Calculations on SrBrCl [Pnma] with AFQMC on cohesion (against r2SCAN+rVV10) yield a correction by AFQMC to the cohesive energy of -0.10 eV per atom. Calculations on Ag₂CdSiO₄ [I4̄] with HSE06 hybrid DFT yield a formation energy of -1.34 eV per atom. With r2SCAN+rVV10, we obtain for Cu₂HgGeTe₂Se₂ [C2] a volume of 25.4 Å³ per atom. With r2SCAN meta-GGA, we obtain for TiCu₂P [I4₁/amd] a net magnetic moment of 0.00 μB per atom. Calculations on Hf₃RuRh₄ [Pbam] with DFT (PBEsol) yield a formation energy of -0.79 eV per atom. Calculations on KNb₄O₅F [P4/mmm] with r2SCAN meta-GGA yield a formation energy of -2.55 eV per atom. With r2SCAN+U+rVV10, we obtain for CrTcOF₅·4H₂O [P2₁] a shear modulus of 32 GPa and a Young's modulus of 77 GPa. Calculations on monoclinic lutetium nickelate with HSE06 hybrid DFT yield a volume of 10.3 Å³ per atom. As measured, it has a volume of 10.31 Å³/atom (diffraction). Calculations on a (011̄2) slab of Ba₃MgTaNbO₉ [P3m1] with r2SCAN meta-GGA yield a surface energy of 1.00 J/m². With r2SCAN meta-GGA, we obtain for NbNiH3 [Cmcm] a bulk modulus of 193 GPa. Calculations on skutterudite LaRu₄Sb₁₂ with r2SCAN+DMFT at 600 K with a fixed double counting, paramagnetic yield a paramagnet's gap by DMFT of 0.0 eV, a mass enhancement by DMFT of 1.04 and an instantaneous local moment by DMFT of 1.379 μB. In experiments on it, the band gap is 0 eV (filled skutterudite, a metal, no gap). With PBEsol+DMFT at 600 K with a fixed double counting, paramagnetic, we obtain for HfNi₂B₂ [I4/mmm] a paramagnet's gap by DMFT of 0.0 eV, a mass enhancement by DMFT of 1.19, an electronic heat capacity coefficient γ by DMFT, per formula unit of 6.3 mJ/(mol K²), a largest instantaneous local moment along one axis by DMFT of 1.07 μB and a paramagnet's largest lasting local moment along one axis by DMFT of 0.09 μB.